formula & space group & system & theory & remark & result & measured \\
\hline
ordered Sn0.75Ge0.25SSe & P222 & - & LDA & - & electron band mass 0.38 m0 & - \\
ZrCuSi (zirconium copper silicide) & Pnma & - & r2SCAN & - & mean atomic volume 15.4 Å³ per atom & - \\
KSrSb (potassium strontium antimonide) & P63/mmc & (11-20)-oriented surface, film thickness 11.5 Å & HSE06 & - & theoretical bandgap 0.62 eV & - \\
BaGdCl5 (barium gadolinium chloride) & C2/c & neutral gadolinium interstitial, 28-atom simulation cell & HSE06 & - & theoretical widest band gap in the vicinity of the Fermi level 3.360 eV; theoretical HOMO-LUMO energy gap ΔEHL 0.066 eV; total magnetic moment per cell 38 μ_B; largest local spin magnetic moment μ_spin 7.416 μ_B & - \\
Sr-Au-Ga compound Sr4AuGa & P4/mmm & (110)-oriented surface, film thickness 5.4 Å & PBEsol & - & theoretical bandgap 0.00 eV & - \\
BaCaGe (barium calcium germanide) & Pnma & (100)-oriented surface, film thickness 17.0 Å & HSE06 & doubtful: it includes the strain energy of another functional's geometry & surface energy 0.89 J/m² & - \\
2H-YCuO2 & - & (11-20)-oriented surface, film thickness 8.8 Å & PBEsol & - & surface energy 1.07 J/m² & - \\
FeCoGaSi (iron cobalt gallium silicide) & F-43m & - & LDA & doubtful: it includes the strain energy of another functional's geometry & heat of formation -0.36 eV/atom & - \\
ilmenite-type ZnGeO3 & R-3 & Rh substituting for Ge, 1 in 8 & r2SCAN+D3(BJ) & doubtful: the run may have ended in a false, metastable or unconverged electronic or spin state & largest local spin magnetic moment μ_spin 0.507 μ_B & - \\
BaAlGe & P-6m2 & neutral Al vacancy, 24-atom cell, from the pure elements & PBEsol & - & E_f 1.09 eV & - \\
pilsenite (Bi4Te3) & - & tin substitutional on bismuth (6-fold site), site fraction 1/16 & PET-OMat-S (machine-learned potential) & - & substitution energy E_sub -0.30 eV & - \\
Co-Ni-Al compound Co3NiAl3 & R3m & (11-20)-oriented surface, film thickness 4.0 Å & PBEsol & - & D(E) averaged from about 0.2 eV below to about 0.2 eV above EF 1.275 states/eV per atom; spin polarisation near the Fermi level -60.34 %; largest local spin magnetic moment μ_spin 1.631 μ_B & - \\
Ta2NbMoSe8 (tantalum niobium molybdenum selenide) & Imm2 & - & TM & - & D(E) averaged from about 0.4 eV below to about 0.4 eV above EF 0.598 states/eV per atom & - \\
Al7P6As & R3m & neutral arsenic-on-aluminum antisite defect (site 4 of 7), 56-atom simulation cell & PBEsol0 & doubtful & theoretical widest band gap in the vicinity of the Fermi level 0.972 eV & - \\
calcium titanate-type MgAl2O4 & - & - & HSE06 & - & theoretical widest band gap in the vicinity of the Fermi level 7.176 eV; theoretical HOMO-LUMO energy gap ΔEHL 7.176 eV & - \\
AgAlSe2 & P3m1 & (11-20) surface, 7.4 Å film & HSEsol & doubtful: the cells may differ in a second way, such as a distortion that only some of them made, so their differences needn't come from the stated change & theoretical bandgap 3.03 eV & bulk AgAlSe2 (I-42d): band gap = 2.55 eV \\